Calculated properties

Pt2InS3 (P-3m1) by r2SCAN meta-GGA → average volume per atom 19.5 Å³/atom
ZrRuI6 (P31m) by r2SCAN+SOC → valence-band spin-splitting energy 31 meV, valence-band spin-splitting constant 0.10 eV Å, spin splitting of the conduction band 0.00 meV
EuAl2Si2O8 (P-3c1) by r2SCAN meta-GGA → theoretical direct gap E_g^dir 0.69 eV
Na2HgI4 (Fd-3m) by r2SCAN+rVV10 → conduction-band effective mass 0.25 mₑ
Y5Ga4 (C2/m) by r2SCAN meta-GGA → enthalpy of formation -0.67 eV atom⁻¹
YVO4 (Cmcm) by r2SCAN+SOC → r2SCAN E_g w/ SOC 3.70 eV [lab value: YVO4 (zircon, I41/amd): band gap = 3.8 eV (single crystal, optical absorption and reflectance)]
ThPt2 (I4/mmm) by r2SCAN meta-GGA → theoretical band gap with SOC 0.00 eV [lab value: band gap = 0 eV (metallic, no gap)]
SrAg2F6 (P2_1/m) by r2SCAN meta-GGA → elastic modulus c11 72.0 GPa, elastic modulus c12 32.0 GPa, elastic modulus c13 25.1 GPa, elastic modulus c22 79.9 GPa, elastic modulus c23 26.2 GPa, elastic modulus c33 71.6 GPa
CaMnCl4 (P2/m) by r2SCAN+U+rVV10 → average volume per atom 25.1 Å³/atom
La4RhPt (P2_1/m) by r2SCAN meta-GGA → mean atoms-in-molecules (AIM) charge on La 1.00 e, mean atoms-in-molecules (AIM) charge on Rh -1.93 e, mean atoms-in-molecules (AIM) charge on Pt -2.06 e
TaNb6Pt (Amm2) by r2SCAN meta-GGA → real part ε_1 of the complex permittivity for 633 nm light -12, absorptive part ε_2 of the complex permittivity for 633 nm light 27
NaH2PO4·H2O (Pna2_1) by r2SCAN shifted to the HSE06 gap → real part of the refractive index for E ∥ a at 589 nm 1.50, n_b(589 nm) 1.50, refractive index n_c at 589 nm 1.47 [lab value: refractive index = 1.4852 (orthorhombic, at 589 nm)]
Cs3RbZn2Sn2 (Pm) by HSE06 hybrid DFT → theoretical E_g 0.93 eV
ordered Zr0.5Ti0.5Fe (Fm-3m) by r2SCAN meta-GGA → R(450 nm) 51 %, R(550 nm) 52 %, R(633 nm) 50 %, R(650 nm) 50 %
Nb4ZnInC2 (P-6m2) by r2SCAN meta-GGA → incompressibility 169 GPa
NaNpTiO6 (P-31c) by r2SCAN meta-GGA → electron DOS effective mass 18 mₑ, conduction band effective density of states N_c at 300 K 1.9e+21 cm^-3, energy separation to the next conduction band 0.00 eV, effective hole mass 3.1 mₑ, hole density-of-states effective mass 12 mₑ, valence band effective density of states N_v at 300 K 1.1e+21 cm^-3